First-principles data

- Au (Fm-3m), (111) surface: r2SCAN meta-GGA WF 5.21 eV [expt.: work function 5.33 eV (single crystal, (111) face, recommended from several methods)]
- CoGa7Al24N32 (Cm), (111) surface: r2SCAN meta-GGA γ_surf 2.12 J m⁻²
- Y2In(102) surface (Pnma): r2SCAN meta-GGA γ_surf 1.13 J m⁻²
- V2InN(10-11) surface (P6_3/mmc): DFT (PBEsol) γ_surf 1.65 J m⁻²
- dichromium carbide (Pnnm): r2SCAN meta-GGA shear modulus μ 107 GPa, Young's modulus of elasticity 250 GPa
- Tm5MgIn3(11-22) surface (P6_3/mcm): r2SCAN meta-GGA WF 3.65 eV
- Sn8Ge7TaF48 (Fmmm): r2SCAN0 calculated Eg 3.09 eV
- Al4SnO7 (Pmn21), interstitial Cl: the study of a defect (r2SCAN, against HSE06's band edges) formation energy of the defect with the Fermi level at mid-gap, under growth conditions that favour it 2.68 eV, ΔEf of the interstitial (EF at mid-gap, μ of the pure element) 0.97 eV
- Nd2Ir (Pnma), neutral Ir vacancy, Ir-rich: r2SCAN meta-GGA formation energy E_f 2.61 eV
- YbCuAl2 (R-3m): r2SCAN meta-GGA average volume per atom 17.7 Å^3/atom
- Ba2PBr (R-3m): r2SCAN+rVV10 average volume per atom 36.9 Å^3/atom
- MgPtSi (Pnma): r2SCAN meta-GGA bulk modulus 132 GPa
- Y2Ir2Ga(11-1) surface (C2/c): r2SCAN meta-GGA WF 3.39 eV
- Tb3NbO7 (Cmcm): r2SCAN meta-GGA bulk modulus 154 GPa
- K6OTe2 (Fm-3m): r2SCAN+rVV10 area-weighted mean surface energy from the Wulff construction 0.23 J m⁻², flatness of the Wulff polyhedron 1, elongation of the Wulff shape 1, energy of formation for a particle 5 nanometres in size -1.151 eV/atom
- Ta2MoBe2(201) surface (P4/mbm): r2SCAN meta-GGA WF 4.76 eV
- lanthanum tungsten nitride (R3c): r2SCAN meta-GGA calculated min. direct gap 1.70 eV [expt.: smallest direct gap 2.2 eV (powder)]
- Y2ScN3 (P-3m1), H at an interstitial site: a hydrogen-like model (on r2SCAN's band mass) (remark: a hydrogen-like estimate) defect donor level below the conduction band edge 0.00 eV, trap depth of the deepest defect level, relative to the nearest band edge 0.00 eV
- LaSeS5 (P1): r2SCAN+rVV10 energy of the self-trapped hole level above the valence band maximum 0.57 eV, self-trapped hole (STH) binding energy 0.202 eV
- Gd2VO4(AsO4) (I-4m2): r2SCAN meta-GGA (remark: the magnetic order is undecided) largest local moment 6.88 Bohr magnetons, magnetization 0.00 T, E(lowest non-FM order) − E(FM) -1 meV per magnetic atom
- Ca2Mo3O8(010) surface (P-1): r2SCAN+U+rVV10 IP 4.81 eV
- NaTl-type LiZn (Fd-3m): r2SCAN meta-GGA ΔHf -0.21 eV/atom
- Sn3O4 (P21/c), interstitial Cu: the study of a defect in DD-RSH-CAM (with r2SCAN+rVV10's lattice and size correction) DD-RSH-CAM donor transition level below the conduction band minimum 0.37 eV, defect acceptor ionization energy EA − EV from DD-RSH-CAM 2.55 eV, DD-RSH-CAM depth of the defect's deepest level from the nearer band edge 0.37 eV
- Ni3Si (Pm-3m): derived from r2SCAN, and from the RPA on the lowest face (on RPBE's orbitals, with r2SCAN's relaxation) Rice–Thomson ratio μb/γ (b = atomic spacing, γ = RPA surface energy) 11.0
- Mg7CuZn16As16 (C2/m): B3LYP total magnetic moment per atom 0.00 μB per atom
- Pb4SnTeS4(0001) surface (R3m): r2SCAN+rVV10 (remark: about 0.3 eV less on a face of like energy) semilocal electron affinity χ = E_vac − EC 3.98 eV, semilocal IP 4.31 eV
- Ag8Cd3AuGe4Te12Se4(11-1) surface (Cm): r2SCAN+rVV10 γ_surf 0.44 J m⁻²
- YZr2Ga (Cmcm): r2SCAN meta-GGA bulk modulus 74 GPa
- HgSnS3 (P2_1/m): HSE06 hybrid DFT calculated Eg 1.21 eV
- GaAl2N3 (Cm): a search for surface states (r2SCAN) calculated in-gap extent of unoccupied surface states below the bulk CBM 0.73 eV, calculated extent of occupied surface states into the band gap 0.37 eV, calculated energy range of the band gap covered by surface states 1.10 eV
- LiLa(CO3)2 (C2/c): HSE06 hybrid DFT calculated Eg 6.95 eV
- BiSb3Se6(20-1) surface (P2_1/m), slab: large: the study of adsorption in HSE06+D4 (starting from r2SCAN+rVV10's structures) E_ads of CO (HSE06+D4) -0.02 eV